r2SCAN + spin-orbit coupling predicts that C4H12F6N10Si in P-1 has an energy separation of the spin-split valence bands of 0.00 meV, a valence-band spin-splitting coefficient α of 0.00 eV Å, a spin-orbit-induced spin splitting in the conduction band of 0.00 meV and a conduction band spin splitting parameter αc of 0.00 eV Å.
r2SCAN+U predicts that Sr3TiMo2O9 in C2 has a B0 of 180 GPa.
r²SCAN predicts that TlNi2Se2 in I4/mmm has a Drude plasma frequency of 2.64 eV, a square root of the mean-square Fermi velocity of 3.30 ×10⁵ m/s, an electrical resistivity times electron MFP of 24.5 ×10⁻¹⁶ Ω m², a minimum plasma energy ħω_p of 1.84 eV, a Drude plasma energy (maximum over directions) of 2.96 eV and a resistivity–mean free path product along the best axis of 20.0 ×10⁻¹⁶ Ω m². Experimentally, it has a plasma energy of 4.51 eV (single crystal, in the basal plane, 300 K, reflectance).
r²SCAN predicts that Mg2Ir3Sn2 in R-3m has a B0 of 142 GPa.
r2SCAN+rVV10 gives C11H11N5O7 in P-1 an electron DOS mass mde of 8.4 m₀, a Nc at 300 K of 6.1e+20 cm⁻³, an energy distance from the lowest conduction band to the next of 0.09 eV, an effective hole mass of 3.8 m₀, a density of states effective mass of holes of 6.4 m₀ and a VB effective density of states at 300 K of 4e+20 cm⁻³.
r2SCAN shifted to the HSE06 gap gives Tl2CaF4 in I4/mmm a direct absorption edge (α = 1 μm⁻¹) of 5.09 eV, a computed absorption edge offset above Eg of 0.07 eV, a direct absorption edge (α = 10 μm⁻¹) of 5.16 eV, a direct absorption coefficient at 589 nm of 0.00 per μm and an ideal solar cell efficiency for a 0.5 μm thick absorber with direct absorption only of 0.0 %.
r²SCAN predicts that Ba2Sr8Ir in C2/m has a volume of 54.8 Å³/atom.
r2SCAN + spin-orbit coupling predicts that RbAg2PSe4 in I-42m has an energy separation of the spin-split valence bands of 3 meV, a valence-band spin-splitting coefficient α of 0.12 eV Å, a spin-orbit-induced spin splitting in the conduction band of 0.00 meV and a conduction band spin splitting parameter αc of 0.06 eV Å.
r²SCAN predicts that SrCrN3 in P21/m has a principal component of the electric field gradient at the strontium site of 2.35 ×10²¹ V/m², a Sr quadrupolar asymmetry parameter ηQ of 0.55, a magnitude of CQ(Sr) of 17.4 MHz, a frequency of the uppermost Sr NQR line of 2.82 MHz, a principal component of the electric field gradient at the chromium site of -0.42 ×10²¹ V/m² and a Cr quadrupolar asymmetry parameter ηQ of 0.63.
r2SCAN+rVV10 gives C16H14N2S3 in P-1 a ΔE_hull of 214 meV per atom, a cohesive energy of the solid of 4.96 eV atom⁻¹ and a calculated density of 1.49 g/cm3.
r2SCAN+rVV10 predicts that Y4SiI5 in C2/m has a reflectance dip wavelength of 410 nm and a minimum reflectance of the dip of 17 %.
r²SCAN predicts that Y2MnIr3 in P6_3/mmc has a principal component of the electric field gradient at the yttrium site of 1.32 ×10²¹ V/m², an Y quadrupolar asymmetry parameter ηQ of 0.22, a principal component of the electric field gradient at the manganese site of -5.29 ×10²¹ V/m², a Mn quadrupolar asymmetry parameter ηQ of 0.03, a magnitude of CQ(Mn) of 42.2 MHz and a frequency of the uppermost Mn NQR line of 12.7 MHz.
r2SCAN+rVV10 gives Na2CeMgTe4 in P2/m an energy separation between the two highest valence bands of 0.02 eV.
r²SCAN predicts that Au4InBiSb2 in I4/mmm has a nearest-neighbour Au–In distance of 2.78 Å, a nearest-neighbour Au–Bi distance of 2.87 Å and a nearest-neighbour Au–Sb distance of 2.87 Å.
r2SCAN+U predicts that Li4CoF7 in Imm2 has a TN of 1.3 K, a mean-field transition temperature TMF of 3.5 K, an asymptotic Curie temperature of -9.6 K, an energy span of the magnon dispersion of 0.84 meV, a maximum magnon velocity of 0.52 km/s and a velocity of the slowest spin waves of 0.01 km/s.
r²SCAN predicts that RhV4S8 in P-1 has a 4d-projected local density of states at the Fermi level per eV per rhodium atom of 0.17, a 3d-projected local density of states at the Fermi level per eV per vanadium atom of 0.33 and a 3p-projected local density of states at the Fermi level per eV per sulfur atom of 0.052.